Q: What does r2SCAN give for a Ga$_{Si}$ center in orthorhombic tridymite (SiO$_{2}$) (C222$_{1}$) (site fraction 1/12)?
A: The total spin magnetic moment of the cell is 1 μB and the largest atomic spin magnetic moment is 0.156 μB.

Q: What does PBEsol give for a neutral vanadium-on-Mg antisite defect in VMgNaO$_{4}$ (Cmcm) (simulation box of 28 atoms) (remark: doubtful)?
A: The largest atomic spin magnetic moment is 1.459 μB.

Q: What does r2SCAN give for Ge substituting for Si in NbSiAs (P4/nmm) (1 in 8)?
A: The a-axis lattice constant is 3.512 Å, the lattice parameter c is 7.920 Å, the average distance from the dopant site to its 8 nearest neighbors is 2.600 Å and the ΔV$_{atom}$/V$_{atom}$ is 0.609 %.

Q: What does GFN1-xTB (tight binding) give for an O$_{i}^{×}$ center in ordered W$_{0.5}$Mo$_{0.5}$SSe (P3m1) (simulation box of 36 atoms)?
A: The theoretical energy of the lowest unoccupied state relative to the highest occupied state is 0.154 eV.

Q: What does PBEsol give for the (010) surface plane of IrTiSi (Pnma) (3.8 Å thick)?
A: The WF is 4.6 eV.

Q: What does PBEsol give for Ti$_{2}$ZrPb$_{3}$O$_{9}$ (Pm)?
A: The average volume per atom is 13 Å3/atom.

Q: What does PBEsol give for a V$_{Zn}^{×}$ center (next to 2 Cd, 2 Li, 6 Pt and 2 Zn) in Zn$_{3}$CdPt$_{3}$Li (P-4m2) (simulation box of 32 atoms)?
A: The N(E) within ~0.4 eV of E$_{F}$ is 0.338 states/eV per atom.

Task: estimate the PBEsol result for the (10-10) surface of Mg2CdZn3O6 (P31m) (9.9 Å film).
Answer: surface energy γ 1.2 J/m²

Task: estimate the PBE+D3 result for the (001) surface plane of α-MgH$_{2}$ (12.0 Å thick).
Answer: electron affinity χ 1.9 eV

Q: What does HSE06@PBE give for the (100) surface plane of ordered In$_{0.5}$Ga$_{0.5}$N (Pmn2$_{1}$) (10.0 Å thick)?
A: The ionization potential (IP) is 6.2 eV.

Task: estimate the PBEsol result for ordered Sr$_{0.5}$Ca$_{0.5}$MoO$_{4}$ (I-4).
Answer: hole conductivity effective mass (directional harmonic mean) 2.381 m₀

Task: estimate the LDA result for a Br$_{Te}$ center (next to 4 Hg) in Hg$_{2}$CdTe$_{3}$ (P3m1) (site fraction 1/12) (remark: doubtful).
Answer: ΔE$_{sub}$ -0.1 eV

Task: estimate the LDA result for a Bi$_{Si}$ center (site 1 of 2) in α-Si$_{3}$N$_{4}$ (P31c) (site fraction 1/12).
Answer: theoretical largest spacing between adjacent energy levels near the Fermi level 1.971 eV and theoretical energy of the lowest unoccupied state relative to the highest occupied state 0.164 eV
In the lab, undoped Si3N4 (P31c) shows an optical gap of 5.6 eV (powder, diffuse reflectance edge).

Task: estimate the SevenNet-l3i5 (machine-learned potential) result for InAl2GaAsPSb2 (Cm).
Answer: K$_{0}$ 54 GPa

Q: What does LDA give for the (11-20) surface plane of NiAs-type CrSb (8.0 Å thick)?
A: The magnetization M is 1.5 Bohr magnetons per atom.

Q: What does PBEsol give for an isolated sheet of Ga$_{6}$Te$_{3}$SeS$_{2}$ (remark: doubtful)?
A: The electron affinity χ is 4.6 eV.

Task: estimate the PBE result for a (111)-oriented film of InSc$_{3}$ (thickness: approx. 8 Å).
Answer: N(E) within ~0.2 eV of E$_{F}$ 1.634 states/eV per atom

Task: estimate the HSE06 result for the (010) surface plane of ordered Mg$_{0.5}$Zn$_{0.5}$O (C2/m) (4.5 Å thick) (remark: doubtful: the step to a band edge, which was taken from another method's bands, may not hold here).
Answer: theoretical smallest direct gap 1.682 eV
Measurements on Mg0.5Zn0.5O (alloy, P63mc) find a band gap of 4.5 eV (film).

Q: What does PBEsol give for the (001) surface plane of Mo$_{2}$Ti (Fmmm) (6.6 Å thick)?
A: The surface energy γ is 3.0 J/m².

Task: estimate the PBEsol result for the (100) surface of RuB2 (Pmmn) (11.4 Å film).
Answer: N(E) within ~0.2 eV of E$_{F}$ 0.262 states/eV per atom

Q: What does LDA give for the (010) surface plane of ZnGeN$_{2}$ (P2$_{1}$/c) (6.4 Å thick)?
A: The electron affinity χ is 4.5 eV.

Task: estimate the PBEsol result for AlAuTe$_{2}$ (R3m).
Answer: N(E) within ~0.2 eV of E$_{F}$ 0.206 states/eV per atom and Fermi-surface average of v$_{F}$ 3.813 10⁵ m/s

Task: estimate the MACE-MPA-0 (machine-learned potential) result for a V$_{B}^{×}$ center in Fe$_{2}$B (I4/mcm) (B-rich environment, 24 atoms per supercell).
Answer: E$_{form}$ 1.7 eV

Q: What does PET-OMat-S (machine-learned potential) give for Cu$_{5}$Ni (C2/m)?
A: The average volume per atom is 12 Å3/atom.